How well do first-principles methods describe Er2(SeO3)3 (P-1)?

Volume. Measurements give 14.99 Å³/atom (diffraction). Calculations give 14.88 Å³/atom with r²SCAN.